DFT results

[r2SCAN+SOC] C7H6ClN5Zn in P21/c: r2SCAN Eg w/ SOC = 4.23 eV
[r2SCAN+SOC] Na2AgICl6 in P1: r2SCAN Eg w/ SOC = 1.06 eV
[r2SCAN+SOC] LaBTeO5 in Pbca: r2SCAN Eg w/ SOC = 4.34 eV
[r2SCAN+SOC] chalcopyrite BeSnAs2 in I-42d: r2SCAN Eg w/ SOC = 0.88 eV
[r2SCAN+SOC] TlSbCl6 in C2/c: r2SCAN Eg w/ SOC = 2.57 eV
[r2SCAN+SOC] C26H22Br2N2O2 in P-1: r2SCAN Eg w/ SOC = 2.08 eV
[r2SCAN+SOC] K3AsO3Se in P21/m: r2SCAN Eg w/ SOC = 3.33 eV
[r2SCAN+SOC] Ba2Ta2TeO10 in Pbca: r2SCAN Eg w/ SOC = 3.96 eV
[r2SCAN+SOC] BaP10 in Cmc21: r2SCAN Eg w/ SOC = 1.46 eV
[r2SCAN+SOC] RbNaGeF6 in P312: r2SCAN Eg w/ SOC = 7.09 eV
[r2SCAN+SOC] C18H20N8O2Pt in P-1: r2SCAN Eg w/ SOC = 2.63 eV
[r2SCAN+SOC] Ag3PtRh3O8 in C2/m: r2SCAN Eg w/ SOC = 0.85 eV
[r2SCAN+SOC] Ca3UP4 in P2/c: r2SCAN Eg w/ SOC = 0.78 eV
[r2SCAN+SOC] SrTi4N6 in Cmcm: r2SCAN Eg w/ SOC = 0.66 eV
[r2SCAN+SOC] M-YTaO4 in C2/c: r2SCAN Eg w/ SOC = 4.65 eV; vs measured: band gap = 5.0 eV (transmittance)
[r2SCAN+SOC] Cs2PtAs2S6 in P-3: r2SCAN Eg w/ SOC = 0.96 eV
[r2SCAN+SOC] In2PaTaO8 in Cmmm: r2SCAN Eg w/ SOC = 3.17 eV
[r2SCAN+SOC] Na5ICl4 in I4/m: r2SCAN Eg w/ SOC = 5.08 eV
[r2SCAN+SOC] AuScO2 in P63/mmc: r2SCAN Eg w/ SOC = 2.11 eV
[r2SCAN+SOC] Ba7Ti2Nb4O21 in R-3m: r2SCAN Eg w/ SOC = 3.10 eV
[r2SCAN+SOC] Sr6Si2NH in P21/c: r2SCAN Eg w/ SOC = 1.04 eV
[r2SCAN+SOC] C10H9CuN2O8 in P-1: r2SCAN Eg w/ SOC = 0.97 eV
[r2SCAN+SOC] kurgantaite SrCaB5O9Cl·H2O: r2SCAN Eg w/ SOC = 6.08 eV
[r2SCAN+SOC] C9H12N4O3 in P-1: r2SCAN Eg w/ SOC = 4.31 eV
[r2SCAN+SOC] Ba6PtS5 in C2/m: r2SCAN Eg w/ SOC = 2.64 eV
[r2SCAN+SOC] MgAl2Se2S2 in R-3m: r2SCAN Eg w/ SOC = 2.81 eV
[r2SCAN+SOC] C16H14CaO8 in C2/c: r2SCAN Eg w/ SOC = 3.14 eV
[r2SCAN+SOC] Ca2IClF2 in P4mm: r2SCAN Eg w/ SOC = 4.46 eV
[r2SCAN+SOC] La2ZnHfO6 in R-3: r2SCAN Eg w/ SOC = 4.41 eV
[r2SCAN+SOC] CrVO4-type InPO4 in Cmcm: r2SCAN Eg w/ SOC = 3.52 eV; vs measured: band gap = 4.5 eV (orthorhombic)
[r2SCAN+SOC] C15H12FN3O in P21: r2SCAN Eg w/ SOC = 2.91 eV
[r2SCAN+SOC] LiGaBr3 in P21/m: r2SCAN Eg w/ SOC = 3.58 eV